Calculated properties

Compound & Symmetry & System & Functional & Remark & Result & measured \\
\hline
Bi2Se3O10 & C2/c & - & DFT-LDA & - & calculated largest E$_{g}$ near the Fermi energy 3.464 eV; calculated energy gap between occupied and unoccupied states 3.464 eV & - \\
orthorhombic BHf$_{4}$N$_{2}$ & #63 & neutral Hf vacancy defect (next to 2 B and 3 N), 42-atom supercell & HSE & - & density of states N(E) averaged over approximately E$_{F}$ ± 0.4 eV 0.314 states/eV per atom & - \\
rhombohedral ordered ScAs$_{0.5}$Sb$_{0.5}$ & #166 & Te-for-Sb substitution, on 1 of 7 sublattice sites & HSE & - & density of states N(E) averaged over approximately E$_{F}$ ± 0.4 eV 0.140 states/eV per atom & - \\
WMo2ReSe8 & Pm & 2D sheet, 1 layer & r2SCAN+D3(BJ)-ATM & - & density of states N(E) averaged over approximately E$_{F}$ ± 0.2 eV 0.342 states/eV per atom & - \\
hexagonal CoSnTi & #194 & - & MACE-MPA-0 (machine-learned potential) & - & V/N 15.7 Å^3/atom & CoSnTi (F-43m): volume 18.08 Å³/atom (diffraction) \\
FeCoSb4 & P2/m & neutral Fe-on-Sb antisite (next to 2 Co and 1 Fe), 24-atom cell, from the pure elements & r²SCAN & doubtful: it includes the strain energy of another functional's geometry & formation energy 2.20 eV & - \\
tetragonal Au$_{2}$Ni(110) surface & #139 & 6.0 Å thick film & r²SCAN & doubtful & density of states N(E) averaged over approximately E$_{F}$ ± 0.2 eV 1.297 states/eV per atom & - \\
cubic AmO$_{2}$ & #225 & neutral O vacancy defect, 24-atom supercell & mBEEF & - & net magnetic moment of the simulation cell (spin only) 42 μ_B; largest local spin magnetic moment μ$_{spin}$ 5.608 μ_B & - \\
orthorhombic CaYZn$_{10}$ & #47 & neutral Zn vacancy defect (site 2 of 5), 24-atom supercell & r²SCAN & - & density of states N(E) averaged over approximately E$_{F}$ ± 0.4 eV 0.328 states/eV per atom & - \\
tetragonal Ge$_{2}$Pd$_{7}$Sn & #139 & - & HSE & - & calculated electronic band gap 0.00 eV & - \\
triclinic S$_{8}$Se$_{2}$TaW$_{4}$ & #1 & P-for-Se substitution (site 2 of 2), on 1 of 4 sublattice sites & GFN1-xTB (tight binding) & doubtful: the average over energy may be far from the value at the Fermi level itself, and can even change the other way & density of states N(E) averaged over approximately E$_{F}$ ± 0.4 eV 0.364 states/eV per atom & - \\
monoclinic As$_{3}$TaW(100) surface & #12 & 11.0 Å thick film & HISS & - & density of states N(E) averaged over approximately E$_{F}$ ± 0.2 eV 0.388 states/eV per atom & - \\
orthorhombic ordered ScSe$_{0.8}$S$_{0.2}$ & #71 & - & PET-MAD-S 1.6 (machine-learned potential) & - & polycrystalline shear modulus in the Voigt-Reuss-Hill approximation 48.56 GPa; aggregate Young's modulus Y (VRH) 123.4 GPa; isotropic Poisson ratio (VRH) 0.271; longitudinal acoustic velocity (polycrystalline average) 5.665 km/s; polycrystalline transverse sound velocity 3.176 km/s; elastic-constant Debye temperature T$_{D}$ 389.3 K & - \\
NbMoSeTe3 & P3m1 & neutral Mo-on-Se antisite, 24-atom cell & PBEsol+DMFT & - & maximum long-time d-shell magnetic moment in the paramagnetic phase 0.132 μ_B; maximum short-time (τ = 0) d-shell moment 1.830 μ_B & - \\
Cd2Hg3STe4 & Cm & (010) surface, 6.8 Å film & HSE & - & calculated min. direct gap 1.761 eV & - \\
GeSbTe3 & R-3 & sheet, 1 layer & r2SCAN+D3(BJ)-ATM & - & EA 4.09 eV & - \\